* AlB2-type titanium diboride (space group P6/mmm): r²SCAN-L average volume per atom 8.5 A^3/atom [experiment: volume 8.59 Å³/atom (diffraction)]
* α-germanium: r²SCAN0 average volume per atom 22.4 A^3/atom [experiment: volume 22.63 Å³/atom (diffraction)]
* CdP4 (space group P21/c): r²SCAN average volume per atom 20.6 A^3/atom [experiment: volume 20.67 Å³/atom (diffraction)]
* calcite-type cadmium(II) carbonate: optB88-vdW average volume per atom 11.7 A^3/atom [experiment: volume 11.39 Å³/atom (diffraction)]
* corundum-type Mg4Ta2O9 (space group P-3c1): r²SCAN average volume per atom 10.7 A^3/atom [experiment: volume 10.82 Å³/atom (diffraction)]
* NdFeO3 (space group Pnma): r²SCAN+rVV10 average volume per atom 11.8 A^3/atom [experiment: volume 11.82 Å³/atom (293 K, diffraction)]
* spinel zinc gallium oxide: LAK average volume per atom 10.6 A^3/atom
* C15 Ir2La: revTPSS average volume per atom 18.6 A^3/atom [experiment: volume 18.92 Å³/atom (diffraction)]
* SnMn3 (space group P63/mmc): r²SCAN+D4 average volume per atom 16.4 A^3/atom [experiment: volume 15.77 Å³/atom (diffraction)]
* GaF3 (space group R-3c): GGA-PBEsol average volume per atom 11.8 A^3/atom [experiment: volume 11.77 Å³/atom (293 K, diffraction)]
* layered perovskite SRO214 (space group I4/mmm): r²SCAN+D4 average volume per atom 13.6 A^3/atom [experiment: volume 13.55 Å³/atom (100 K, diffraction)]
* B1 lead(II) telluride: BLYP average volume per atom 38.2 A^3/atom [experiment: volume 33.60 Å³/atom (diffraction)]
* C16 NiZr2: LDA average volume per atom 17.1 A^3/atom [experiment: volume 18.32 Å³/atom (diffraction)]
* CsGdZnTe3 (space group Cmcm): rVV10 average volume per atom 36.8 A^3/atom [experiment: volume 35.98 Å³/atom (153 K, diffraction)]
* gadolinium orthovanadate (space group I41/amd): rVV10 average volume per atom 14.1 A^3/atom [experiment: volume 13.63 Å³/atom (diffraction)]
* tetragonal FeTe (space group P4/nmm): HSEsol average volume per atom 26.4 A^3/atom [experiment: FeTe (P63/mmc): volume 17.67 Å³/atom (diffraction)]
* C15 LuRh2 (space group Fd-3m): PBE0 average volume per atom 16.9 A^3/atom [experiment: volume 16.58 Å³/atom (diffraction)]
* SCOC (space group I4/mmm): r²SCAN+U average volume per atom 17.7 A^3/atom [experiment: volume 17.63 Å³/atom (diffraction)]
* KSi2P3 (space group C2/c): revTPSS average volume per atom 22.6 A^3/atom [experiment: volume 22.44 Å³/atom (296 K, diffraction)]
* Sm-211 (CuSm2BaO5): r²SCAN average volume per atom 14.4 A^3/atom [experiment: volume 14.42 Å³/atom (diffraction)]
* zinc cobaltite (space group Fd-3m): BLYP average volume per atom 10.0 A^3/atom
* NaScSe2O6 (space group Pnma): BEEF-vdW average volume per atom 15.2 A^3/atom [experiment: volume 14.24 Å³/atom (298 K, diffraction)]
* Zn3As2 (space group P42/nmc): GGA-PBEsol average volume per atom 19.9 A^3/atom [experiment: volume 20.33 Å³/atom (diffraction)]
* L12 AuCu3: PBE0 average volume per atom 13.4 A^3/atom [experiment: volume 13.08 Å³/atom (diffraction)]
* CsCl-type PdSc: MACE-MPA-0 (a learned potential that was trained on PBE), at its own relaxed structure and not DFT's average volume per atom 18.2 A^3/atom [experiment: volume 17.69 Å³/atom (diffraction)]
* calcium acetylide (space group I4/mmm): revTPSS average volume per atom 15.9 A^3/atom [experiment: CaC2 (P-1): volume 16.32 Å³/atom (diffraction)]
* Hg3Se2Br2 (space group C2/m): revTPSS average volume per atom 30.2 A^3/atom [experiment: volume 28.79 Å³/atom (diffraction)]
* Ba2B10O17 (space group P-1): r²SCAN average volume per atom 10.8 A^3/atom [experiment: volume 10.64 Å³/atom (296 K, diffraction)]
* dwornikite (NiSO4·H2O): optB86b-vdW average volume per atom 9.5 A^3/atom [experiment: volume 9.49 Å³/atom (113 K, diffraction)]
* FeSi-type osmium monosilicide (space group P213): revPBE+D3 average volume per atom 13.1 A^3/atom [experiment: volume 13.22 Å³/atom (diffraction)]
* A15 GaMo3 (space group Pm-3n): revPBE average volume per atom 15.5 A^3/atom [experiment: volume 15.06 Å³/atom (65 K, diffraction)]
* C15 Fe2Lu: GGA-PBE average volume per atom 15.2 A^3/atom